Simulation summary

When hexagonal CuNiSiSr in P6$_3$mc is calculated with r2SCAN, the calculated bandgap energy is 0.00 eV. When tetragonal AlCoNiRu in P4/nmm (1 + 1 superlattice) is calculated with LDA, the calculated bandgap energy is 0.00 eV. When CuAu-ordered CuInS$_2$ in P$\bar{4}$m2 is calculated with B1WC, the calculated bandgap energy is 1.02 eV. Experiment gives CuInS2 (chalcopyrite, I-42d) a band gap of 1.55 eV. We ran PBEsol+DMFT on LiLuPdGe in F-43m and found that its calculated bandgap energy is 0.33 eV. We ran HSE06 on orthorhombic PbPt$_{10}$Sn in Pmmm (1 + 1 superlattice) and found that its calculated bandgap energy is 0.00 eV. We ran HSE06 on Ta2AsP in Imm2 (1 + 1 superlattice) and found that its calculated bandgap energy is 0.00 eV. When monoclinic ordered Ba$_{0.5}$Sr$_{0.5}$S$_3$ in C2 (1 + 1 superlattice) is calculated with HSEsol, the calculated bandgap energy is 2.14 eV. We ran LDA on orthorhombic HgPRu$_2$ in Cmcm and found that its calculated bandgap energy is 0.00 eV. We ran HSE06 on Co8FeAg in P2/m (1 + 1 superlattice) and found that its calculated bandgap energy is 0.00 eV. When Ba2SbSnP in P21/m is calculated with LDA, the calculated bandgap energy is 0.00 eV. When UNi4Sn in F-43m is calculated with HSE06, the calculated bandgap energy is 0.00 eV. When Ni2Pd2Au in Pmmm (1 + 1 superlattice) is calculated with PBEsol, the calculated bandgap energy is 0.00 eV. When tetragonal CoIr$_4$Ni$_2$Pt in P$\bar{4}$m2 (2 + 2 superlattice) is calculated with HSE12s+SOC, the calculated bandgap energy is 0.00 eV. We ran HSE06 on tetragonal ordered Ca$_3$Si$_{0.5}$Ge$_{0.5}$O in P4/mmm (1 + 1 superlattice) and found that its calculated bandgap energy is 0.48 eV. As measured, Ca3Si0.5Ge0.5O (alloy, Pnma) has a band gap of 0.84 eV (diffuse reflectance). When a 2D form of CaClSTl (two layers, parallel, Tl over Cl) is calculated with r²SCAN+rVV10, the calculated bandgap energy is 1.28 eV. We ran HSE06 on Mo2CoNi in Pmm2 and found that its calculated bandgap energy is 0.00 eV.